First-principles data

Pd<sub>8</sub>NbTi (space group Pmm2) by DFT-r2SCAN -> net magnetic moment μ 0.0 μ_B/atom
HfInS<sub>2</sub> (space group R-3m) by DFT-r2SCAN -> K<sub>0</sub> 38 GPa, shear modulus of elasticity 16 GPa, tensile modulus 41 GPa
0.12% In-doped Cu with 120 nm grains and Σ5(310) GBs by PBE with saddles -> host-metal activation energy in the covered boundary 1.07 eV, intragranular solute concentration 0.025 at%, segregation energy (E<sub>segr</sub>) -0.846 eV, log10 lifetime (h) 4.29
Ti<sub>4</sub>ZrC<sub>5</sub> (space group I4/m), interstitial hydrogen atom by DFT-r2SCAN -> H binding energy (one added atom) -0.78 eV, volume occupied by a single inserted H atom 2.7 Å³, net cell magnetic moment change ΔM for one added H atom 0.00 μB
Sn<sub>2</sub>Ac<sub>2</sub>O<sub>7</sub> (space group Fd-3m) by an optimally tuned hybrid (PBE-based, with a spin-orbit correction) -> computed E<sub>g</sub>^dir − E<sub>g</sub> (optimally tuned hybrid) 0.00 eV
K2ZnH4 (space group P2_1/m) by DFT-HSE06 -> computed energy gap 5.2 eV
Nb<sub>2</sub>Cd<sub>2</sub>O<sub>7</sub> (space group Fd-3m) by r2SCAN+rVV10 -> atomic volume 13 Å3/atom [experiment: volume 12.67 Å³/atom (diffraction)]
LaKSe<sub>2</sub> (space group R-3m) by DFT-r2SCAN -> atomic volume 32 Å3/atom